Simulation summary

We ran r²SCAN+U on trigonal LiCdCrF6 (lithium cadmium chromium fluoride) (space group No. 163) and found that its D_calc is 4.43 g/cm^3 and its energy relative to competing phases is -17 meV per atom.
We ran r²SCAN+rVV10 on orthorhombic ThInBaCsTe5 (space group No. 36) and found that its D_calc is 5.81 g/cm^3 and its atomization energy per atom is 4.05 eV per atom.
We ran hybrid DFT (HSE06) on trigonal SrCaCu2P2 (strontium calcium copper phosphide) (space group No. 164) and found that its net magnetization is 0.0 μB per atom.
We ran DFT (PBE) on trigonal tin monoselenide (space group No. 164) (spin polarisation off) and found that its mean atomic volume is 36 Å^3/atom. Experiment gives SnSe (Fm-3m) a volume of 27.27 Å³/atom (diffraction).
When matlockite-type BaIF (space group P4/nmm) is calculated with r²SCAN+rVV10, the formation energy per atom is -3.2 eV per atom.
We ran DFT (r2SCAN) on rhombohedral AgRuCl6 (silver ruthenium chloride) (space group No. 148) and found that its largest site-resolved magnetic moment is 1.64 Bohr magnetons, its magnetization is 0.00 T and its FM stabilisation energy against the most favourable competing order is -14 meV per magnetic atom.
We ran DFT (PBE) on rocksalt strontium selenide (space group No. 225) and found that its D_calc is 4.44 g/cm^3, its energy relative to competing phases is -1059 meV per atom and its atomization energy per atom is 4.19 eV per atom. Measurements on it find a density of 4.54 g/cm³ and a cohesive energy of 191 kcal/mol (298 K).
When CsTaS3 (space group Cmc21) is calculated with DFT (r2SCAN), the formation energy per atom is -1.4 eV per atom.
We ran DFT (r2SCAN) on orthorhombic CeMnO3 (cerium manganese oxide) (space group No. 62) and found that its net magnetization is 1.0 μB per atom.
We ran DFT (r2SCAN) on hexagonal CuB9N9I (space group No. 174) and found that its formation energy per atom is -1.2 eV per atom.
We ran DFT (r2SCAN) on cubic perovskite MoBaO3 (space group No. 221) and found that its largest site-resolved magnetic moment is 0.82 Bohr magnetons, its magnetization is 0.00 T, its magnitude of the spin polarisation P at the Fermi energy is 0.0 % and its FM stabilisation energy against the most favourable competing order is -112 meV per magnetic atom.
When monoclinic Mn5Se2S3 (space group No. 5) is calculated with r²SCAN+rVV10, the mean atomic volume is 22 Å^3/atom.
We ran rev-vdW-DF2 on monoclinic YZrN (yttrium zirconium nitride) (space group No. 11) (spin polarisation off) and found that its formation energy per atom is -1.2 eV per atom.
We ran DFT (r2SCAN) on orthorhombic cobalt monophosphide (spin polarisation off) and found that its D_calc is 6.64 g/cm^3, its atomization energy per atom is 4.56 eV per atom and its DOS at EF is 0.49 per eV per atom. Experiment gives CoP (MnP type, Pnma) a density of 6.24 g/cm³.
When hexagonal antimony pentachloride (space group No. 194) is calculated with rev-vdW-DF2, the mean atomic volume is 31 Å^3/atom. Measurements on it find a volume of 32.43 Å³/atom (diffraction).
We ran r²SCAN+U on monoclinic Cs3NiO6 (space group No. 5) and found that its mean atomic volume is 25 Å^3/atom.
We ran hybrid DFT (HSE06) on chalcopyrite silver aluminium sulfide and found that its computed bandgap is 3.2 eV. In the lab, it shows a band gap of 3.13 eV (single crystal, room-temperature gap).
We ran a learned potential on hexagonal RbK2Cd3Sb3 (rubidium potassium cadmium antimonide) (space group No. 189) and found that its energy difference E_alt − E_crystal for the most stable alternative structure found by a search (both relaxed solely with a machine-learning potential) is -20 meV per atom.
We ran r²SCAN+U on tetragonal SrCrF4 (strontium chromium fluoride) (space group No. 140) and found that its mean atomic volume is 15 Å^3/atom. In the lab, it shows a volume of 14.64 Å³/atom (diffraction).
We ran DFT (r2SCAN) on monoclinic TcVLaSrO6 (space group No. 4) and found that its energy relative to competing phases is 41 meV per atom.
When ScHfNiC3 (space group P4/nmm) is calculated with DFT (r2SCAN), the mean atomic volume is 11 Å^3/atom.
When tetragonal intermetallic CaGdIn2 (space group No. 123) is calculated with DFT (r2SCAN), the D_calc is 6.41 g/cm^3, the energy relative to competing phases is 19 meV per atom, the atomization energy per atom is 3.31 eV per atom and the DOS at EF is 0.54 per eV per atom.
We ran PET-OMat, on slabs that it relaxed and DFT didn't on hexagonal ZnMoN2 (zinc molybdenum nitride) (space group No. 194) and found that its ⟨γ⟩_Wulff (MLIP-only slab relaxation) is 1.62 J m-2, its fraction of the equilibrium crystal shape covered by its dominant {hkl} family, from slabs relaxed only with a machine-learning potential is 40 %, its equilibrium morphology flatness (slabs optimized with a machine-learning force field alone) is 1.4, its elongation of the equilibrium crystal habit, based on surface slabs optimised with a machine-learned potential alone is 1 and its Wulff shape sphericity from slabs relaxed only with a machine-learned potential is 0.91.
When Ag3V2F14 (space group C2/m) is calculated with r²SCAN+U, the D_calc is 3.08 g/cm^3, the energy relative to competing phases is 66 meV per atom and the DOS at EF is 0.04 per eV per atom.
When monoclinic GdC4 (gadolinium carbide) (space group No. 12) is calculated with DFT (r2SCAN), the mean atomic volume is 12 Å^3/atom.
We ran DFT (PBE) on trigonal RbLiCrO4 (rubidium lithium chromium oxide) (space group No. 159) and found that its mean atomic volume is 17 Å^3/atom. As measured, RbLiCrO4 (P63) has a volume of 16.89 Å³/atom (diffraction).
When Cu2As2O7 (space group C2/m) is calculated with DFT (PBEsol), the net magnetization is 0.0 μB per atom.
When TmAgF4 (space group Pmn21) (U: 5, valence: 3) is calculated with r²SCAN+U, with Tm³⁺ and U = 5 eV, the energy position of the topmost occupied 4f state from r²SCAN+U is -3.0 eV and the bottom of the unoccupied 4f states (r2SCAN+U) is 3.1 eV.
We ran rev-vdW-DF2 on RbI (space group I4/m) and found that its D_calc is 2.85 g/cm^3 and its energy relative to competing phases is 110 meV per atom. When RbI (NaCl type, Fm-3m) is measured, the density is 3.55 g/cm³.
When monoclinic TlAuS2 (thallium gold sulfide) (space group No. 14) is calculated with hybrid DFT (HSE06), the computed bandgap is 0.9 eV.
When PuHg2 (space group P6/mmm) is calculated with hybrid DFT (HSE06), the mean atomic volume is 25 Å^3/atom.
We ran DFT (r2SCAN) on CsNaV2O6 (space group C2/c) and found that its mean atomic volume is 17 Å^3/atom.